Within DFT (r2SCAN), LuMnB2 (space group Pnma) is found to have a largest atomic moment of 2.70 μB, a magnetisation of 0.00 T, a size of the spin polarisation at Fermi level of 0.00 % and a lead of parallel spins over the best other order of -25 meV per magnetic atom.
Within r²SCANh, BaCoRuH6 (space group Cc) is found to have a largest atomic moment of 2.27 μB, a magnetisation of 0.00 T and a lead of parallel spins over the best other order of -14 meV per magnetic atom.
LaCo2AlO5 (space group P1) was studied in r²SCAN+U, where its largest atomic moment equals 2.59 μB, its magnetisation equals 0.00 T and its lead of parallel spins over the best other order equals -39 meV per magnetic atom.
CoNi2Zn2P2S2 (space group Amm2) was studied in r²SCAN+rVV10 (remark: the magnetic order is undecided), where its largest atomic moment equals 1.63 μB, its magnetisation equals 0.00 T, its size of the spin polarisation at Fermi level equals 0.00 % and its lead of parallel spins over the best other order equals -4 meV per magnetic atom.
In the lab, Mn2O3 (Pbca) shows an ordered moment of 3.3 μB (for Mn, 2 K, neutron powder diffraction). Mn2O3 (manganese(III) oxide) (space group C2/c) was studied in r²SCAN+U, where its largest atomic moment equals 3.29 μB, its magnetisation equals 0.00 T and its lead of parallel spins over the best other order equals -15 meV per magnetic atom.
Na2Ca4Ni3ScO12 (space group C2) was studied in DFT (r2SCAN), where its largest atomic moment equals 0.83 μB and its magnetisation equals 0.05 T.
Within r²SCAN+U, Cr2GeO5 (space group Pmmn) (remark: the magnetic order is undecided) is found to have a largest atomic moment of 2.48 μB, a magnetisation of 0.00 T and a lead of parallel spins over the best other order of 0.0 meV per magnetic atom.
Pt3AgO (space group Pmmm) was studied in DFT (r2SCAN) (remark: the magnetic order is undecided), where its largest atomic moment equals 0.22 μB, its magnetisation equals 0.05 T and its size of the spin polarisation at Fermi level equals 7 %.
LiFeGeO4 (space group Pc) was studied in r²SCAN+U, where its largest atomic moment equals 3.83 μB, its magnetisation equals 0.00 T and its lead of parallel spins over the best other order equals -1 meV per magnetic atom.
YZrIrO6 (space group P21/c) was studied in DFT (r2SCAN), where its largest atomic moment equals 0.76 μB, its magnetisation equals 0.00 T and its lead of parallel spins over the best other order equals -55.9 meV per magnetic atom.
Fe3ReO8 (space group P1) was studied in hybrid DFT (HSE06), where its largest atomic moment equals 3.87 μB, its magnetisation equals 0.29 T and its lead of parallel spins over the best other order equals -167 meV per magnetic atom.
Within DFT (r2SCAN), Ba3IrO6 (space group P21/c) is found to have a largest atomic moment of 1.19 μB, a magnetisation of 0.00 T and a lead of parallel spins over the best other order of -24 meV per magnetic atom.
Within r²SCAN+U, VO2 (vanadium dioxide) (space group Pbca) is found to have a largest atomic moment of 0.81 μB, a magnetisation of 0.38 T and a lead of parallel spins over the best other order of 16 meV per magnetic atom.
TiTa3N6 (space group P63/mcm) was studied in DFT (r2SCAN) (remark: the magnetic order is undecided), where its largest atomic moment equals 0.05 μB, its magnetisation equals 0.05 T and its size of the spin polarisation at Fermi level equals 5 %.
AlVO3 (space group R-3) was studied in DFT (r2SCAN) (remark: the magnetic order is undecided), where its largest atomic moment equals 1.46 μB and its magnetisation equals 0.00 T.
CoWO3(CO3) (space group Pc) was studied in r²SCAN+U+rVV10, where its largest atomic moment equals 2.61 μB, its magnetisation equals 0.00 T and its lead of parallel spins over the best other order equals -3 meV per magnetic atom.